BaSrNi2S6 (P-3m1), 2 + 2 superlattice | v2-sregTM | calculated band gap: 0.00 eV
Y₂NiRh (Pmma), superlattice, 1/1 stacking | rev-vdW-DF2 (remark: doubtful: it includes the strain energy of another functional's geometry) | formation energy: -0.57 eV per atom
CuPtCo₂O₄ (P2/m), superlattice, 1/1 stacking | DFT (r2SCAN) | mean distance from Pt to its 2 nearest neighbours: 1.976 Å | mean distance from Cu to its 2 nearest neighbours: 1.918 Å
MnCoGe (Pnma) | DFT (r2SCAN) | density of states within about 0.4 eV of the Fermi level: 0.315 states/eV per atom | spin polarisation near the Fermi level: 13.67 % | largest spin moment on one atom: 3.572 μB [measured: ordered moment 3.54 μB (for Mn, 1.2 K, neutron powder diffraction)]
AgCuIn₂ (P-6m2) | hybrid DFT (HSE06) | formation energy: 0.04 eV per atom
BaPbBr (R-3m) | DFT-PBEsol | volume: 36.5 Å³ per atom
Sr₃Pb₃N₂Bi₂ (P-3m1), superlattice, 2/2 stacking | DFT (LDA) | calculated band gap: 0.00 eV
Ti₃Sn (Pm-3n) | HSE03 | density of states within about 0.4 eV of the Fermi level: 1.264 states/eV per atom
Pd₄Ag₂AlGa (Pmmm), superlattice, 1/1 stacking | DFT (r2SCAN) | formation energy: -0.54 eV per atom
Ir₂Sn₂SeS (Pc), superlattice, 2/2 stacking | PET-OMat-S (machine-learned potential) | bulk modulus: 118 GPa
Mg₂Au₄AlGa (P-3m1), superlattice, 1/1 stacking | optB88-vdW (remark: doubtful: it includes the strain energy of another functional's geometry) | formation energy: -0.49 eV per atom
monoclinic cobalt monogermanide | hybrid DFT (HSE06) | density of states within about 0.4 eV of the Fermi level: 0.297 states/eV per atom